Computed values

Task: estimate the PBEsol result for SiGe (space group Cm).
Answer: formation energy 0.02 eV/atom

Task: estimate the LDA result for Li2BaCaH6 (space group Fm-3m).
Answer: formation energy -0.65 eV/atom

Q: What does PET-OMat-S (machine-learned potential) give for Ga3AlN3P (space group P3m1)?
A: The formation energy is -0.42 eV/atom.

Q: What does PBE give for cubic sodium tetrathioantimonate?
A: The formation energy is -0.77 eV/atom.

Q: What does PBE give for KI (space group Pm-3m)?
A: The formation energy is -1.54 eV/atom.
Measurements on KI (Fm-3m) find a formation enthalpy of -327.9 kJ/mol (compiled standard enthalpy).

Q: What does LDA give for beta-FeP4 (space group C2/c) (remark: doubtful: it includes the strain energy of another functional's geometry)?
A: The formation energy is -0.49 eV/atom.

Q: What does r2SCAN give for Na2ZnHgH6 (space group Fm-3m)?
A: The formation energy is 0.04 eV/atom.

Task: estimate the WC result for Lu2ScTaO7 (space group Ama2) (remark: doubtful: it includes the strain energy of another functional's geometry).
Answer: formation energy -3.60 eV/atom

Task: estimate the PBEsol result for Li18SbAs5 (space group P-62m).
Answer: formation energy -0.68 eV/atom

Q: What does PBEsol give for Ga6As5N (space group P31m)?
A: The formation energy is -0.28 eV/atom.

Q: What does LDA give for InAl4GaAs6 (space group P3m1) (remark: doubtful: it includes the strain energy of another functional's geometry)?
A: The formation energy is -0.38 eV/atom.

Task: estimate the PBE result for In2PSb (space group P3m1).
Answer: formation energy -0.13 eV/atom

Task: estimate the MACE-MPA-0 (machine-learned potential) result for Cd2Zn3Se2Te3 (space group R3m).
Answer: formation energy -0.54 eV/atom

Task: estimate the PBEsol result for GaAl3Sb4 (space group Amm2).
Answer: formation energy -0.11 eV/atom

Q: What does PBEsol give for Hg4Zn2S3Te3 (space group Pm)?
A: The formation energy is -0.25 eV/atom.

Q: What does PBE give for NiCoIrSi6 (space group Imm2)?
A: The formation energy is -0.45 eV/atom.

Task: estimate the r2SCAN result for a nanosheet of Ta3CrTe3Se5 (remark: doubtful: it includes the strain energy of another functional's geometry).
Answer: formation energy -0.58 eV/atom

Task: estimate the vdW-DF-cx result for a sheet of TaWS2Te2 (space group Cm) (1 layer).
Answer: formation energy -0.49 eV/atom

Task: estimate the PBEsol result for Cs3Cu2AuZr3N6 (space group C222).
Answer: formation energy -0.55 eV/atom

Task: estimate the optB86b-vdW result for ZrGeSb (space group P4/nmm) (remark: doubtful: it includes the strain energy of another functional's geometry).
Answer: formation energy -0.64 eV/atom

Q: What does PBE give for NbPSe (space group Immm) (remark: doubtful: it includes the strain energy of another functional's geometry)?
A: The formation energy is -0.72 eV/atom.

Q: What does PW91 give for Cs2FI (space group P4/mbm) (remark: doubtful: it includes the strain energy of another functional's geometry)?
A: The formation energy is -2.11 eV/atom.

Task: estimate the r2SCAN result for Ta3Nb4VC2N6 (space group Cm).
Answer: formation energy -1.07 eV/atom

Task: estimate the PW91 result for RhIrO4 (space group Cmmm) (remark: doubtful: it includes the strain energy of another functional's geometry).
Answer: formation energy -0.90 eV/atom